Calculated properties

rock-salt YN (Fm-3m), +1.5% uniaxial strain along [001]; r2SCAN meta-GGA; volume 15 Å³ per atom; vs experiment: unstrained YN (Fm-3m): volume 14.50 Å³/atom (diffraction)
NaUO3 (Pm-3m); DFT (PBEsol) (remark: without LO-TO splitting); highest-frequency Γ mode without LO–TO splitting 487 cm-1
Pb2CdSnTe4 (R-3m); r2SCAN meta-GGA; hole conductivity effective mass (directional harmonic mean) 0.241 m₀; isotropic shear modulus μ (Hill approximation) 18.40 GPa; E_Hill 48.62 GPa; elastic constant C11 69.02 GPa; elastic constant C12 33.27 GPa
CaCoNiGa2 (P42/mmc); DFT-LDA; density of states within about 0.2 eV of the Fermi energy 0.554 states/eV per atom
rock-salt KBr (Fm-3m), +3% uniaxial strain along [111]; GW (G₀W₀@r²SCAN); theoretical E_gap 7.3 eV; vs experiment: unstrained KBr (Fm-3m): band gap 7.4 eV
LuIn2BiTe4 (P2/m), on the lattice of LaIn2BiTe4; rSCAN (remark: doubtful: the gap is so narrow that the bands may be crossed or inverted); theoretical minimum direct energy gap 0.759 eV
CdSn2O2Cl2 (C2/m); MS2 (remark: doubtful: it includes the strain energy of another functional's geometry); formation energy per atom -1.2 eV/atom
TiFeRhGe (F-43m), on the lattice of MnFeRhGe; DFT (PBEsol); average nearest-neighbor distance 2.519 Å; Ti-site bond length averaged over the 8 nearest neighbours 2.519 Å
TiMo3W2PtCu (Pm); PET-OMat-S (machine-learned potential); softest optical mode frequency at q = 0 (negative if unstable) 70.59 cm-1
PtCuO2 (P2/m); r2SCAN meta-GGA; density ρ 10.07 g/cc; average nearest-neighbor distance 1.968 Å; lattice parameter a 5.677 Å; b-axis length 3.136 Å; c-axis lattice parameter 5.922 Å; β (conventional cell) 114.7 °
PrNiSi (P4/nmm); HISS; magnetic moment 0.8 μB/atom
Cd2Fe2Ge2N (C2/m); r2SCAN meta-GGA (remark: doubtful: it includes the strain energy of another functional's geometry); formation energy per atom 0.3 eV/atom
Ag8In3Sn (R3m), +2% uniaxial strain along [0001]; r2SCAN meta-GGA; lattice parameter a 5.522 Å; c-axis lattice parameter 27.65 Å; density ρ 9.048 g/cc; average nearest-neighbor distance 2.920 Å; shortest bond length from In to its first coordination sphere 3.220 Å; longest In–X distance (X = first-shell neighbor) 3.461 Å
CsSrBi (P4/nmm), at 2 GPa; HSE06 hybrid DFT; theoretical E_gap 1.6 eV
ZrPoTe (P63mc); HSE06+D3(BJ); theoretical E_gap 0.0 eV
ordered Zr0.5Ti0.5FeIrSi (P-4m2); revTPSS; density of states within about 0.2 eV of the Fermi energy 0.480 states/eV per atom
In2Te (Fmm2); HSE06 hybrid DFT; density of states within about 0.2 eV of the Fermi energy 0.241 states/eV per atom; average electron speed at the Fermi level 7.756 10⁵ m/s
LuCo5 (P6/mmm); PET-OMat-S (machine-learned potential); volume 13 Å³ per atom
Mg3Pb3Cu4In4 (Cm), Cm order with 88% unlike pairs; PET-OMAD-S (machine-learned potential); energy relative to the C2/m ordering with 100% unlike pairs -0.161 meV/atom
SnS (Cmcm), on the lattice of ZnS; vdW-DF-C09; density of states within about 0.2 eV of the Fermi energy 0.338 states/eV per atom; average electron speed at the Fermi level 5.893 10⁵ m/s
KBiSe2 (P4/mbm), on the lattice of KAuSe2; r2SCAN meta-GGA; average nearest-neighbor distance 2.989 Å; Bi-site bond length averaged over the 4 nearest neighbours 2.865 Å
RhPt3 (Pm-3m), -1.2% biaxial strain in the (001) plane; vdW-DF-cx; volume 15 Å³ per atom
CdHfNbC (P2/m); MACE-MPA-0 (machine-learned potential); volume 17 Å³ per atom
Mg3HgZn3S7 (R3m); HSE06 hybrid DFT; theoretical minimum direct energy gap 2.271 eV
ScTe (P63/mmc), +1.5% biaxial strain in the (10-10) plane; MACE-MPA-0 (machine-learned potential); energy relative to the unstrained structure 3.367 meV/atom; avg. in-plane stress (+ = tension) 1.394 GPa
ZrNb2WS8 (P3m1); rev-vdW-DF2; volume 20 Å³ per atom
Sr8NbRuO12 (R-3); MACE-MPA-0 (machine-learned potential); isotropic shear modulus μ (Hill approximation) 44.39 GPa; E_Hill 114.8 GPa; elastic constant C11 141.6 GPa; elastic constant C12 66.41 GPa; elastic constant C13 54.09 GPa; elastic constant C33 206.7 GPa
Mo (Im-3m), +2.4% uniaxial strain along [001]; DFT (PBEsol); density of states within about 0.2 eV of the Fermi energy 0.628 states/eV per atom; average electron speed at the Fermi level 7.914 10⁵ m/s; uniaxial normal stress (compression negative) 9.645 GPa
AgCuSnTe3 (P21/m), -0.8% uniaxial strain along [100]; DFT (PBEsol); theoretical E_gap 0.0 eV
SrHfPb2O6 (F-43m); HSE06 hybrid DFT; volume 14 Å³ per atom
RhRu6Pt (P-6m2); PET-OMat-S (machine-learned potential) (remark: without LO-TO splitting); highest-frequency Γ mode without LO–TO splitting 233 cm-1
Yb2Co3NiSi4 (C222); PET-OMat-S (machine-learned potential); formation energy per atom -0.8 eV/atom